HgBr2 (Cmc21): theory against experiment

Cohesive energy
- calculated, r²SCAN+rVV10: 1.78 eV/atom
- experiment: 1.57 eV per atom (heats of formation)
- experiment: 109.1 kcal/mol, or 1.577 eV per atom (298 K)

Formation energy
- calculated, rev-vdW-DF2: -0.43 eV/atom
- calculated, HSE06+D3: -0.542 eV/atom
- calculated, r²SCAN+rVV10: -0.542 eV/atom
- calculated, r²SCAN+D4: -0.555 eV/atom
- calculated, optB86b-vdW: -0.427 eV/atom
- experiment: -40.7 kcal/mol, or -0.588 eV/atom (formation enthalpy, 298 K)

Band gap
- calculated, r²SCAN+rVV10: 2.57 eV
- calculated, r²SCAN+D4: 2.75 eV
- calculated, DFT-HSE06: 3.31 eV
- calculated, HSE06@PBE: 3.31 eV
- calculated, GW (G₀W₀@PBE): 3.65 eV
- calculated, DFT-r2SCAN: 2.71 eV
- calculated, HISS: 3.91 eV
- calculated, DFT (LDA): 2.01 eV
- calculated, HSE06+D3(BJ): 3.42 eV
- calculated, optB88-vdW: 2.18 eV
- calculated, rVV10: 1.63 eV
- calculated, HSE06+D3: 3.41 eV
- calculated, TASK: 3.49 eV
- calculated, rev-vdW-DF2: 2.04 eV
- experiment: 3.6 eV
- experiment: 3.5 eV (end member of Hg(BrxI1-x)2)
- experiment: 3.3 eV

Density
- calculated, r²SCAN+rVV10: 6.33 g/cm³
- calculated, rev-vdW-DF2: 6.18 g/cm³
- calculated, optB86b-vdW: 6.26 g/cm³
- calculated, r²SCAN+D4: 6.08 g/cm³
- calculated, HSE06+D3: 6.37 g/cm³
- calculated, r²SCAN+D3(BJ): 6.189 g/cm³
- experiment: 6.053 g/cm³ (given as specific gravity)
- experiment: 6.109 g/cm³ (rhombic, 298 K)
- experiment: 6.05 g/cm³ (298 K)

Volume
- calculated, r²SCAN+D3(BJ): 32.23 Å³/atom
- calculated, r²SCAN+D4: 32.81 Å³/atom
- calculated, rev-vdW-DF2: 32.62 Å³/atom
- calculated, PET-OMat-S+D3(BJ) (machine-learned potential): 32.51 Å³/atom
- calculated, rVV10: 31.85 Å³/atom
- calculated, SevenNet-l3i5+D3(BJ) (machine-learned potential): 31.76 Å³/atom
- calculated, PET-MAD-S 1.6+D3(BJ) (machine-learned potential): 31.99 Å³/atom
- calculated, HSE06+D3: 31.33 Å³/atom
- calculated, r²SCAN+rVV10: 31.51 Å³/atom
- calculated, optB86b-vdW: 31.88 Å³/atom
- experiment: 32.73 Å³/atom (diffraction)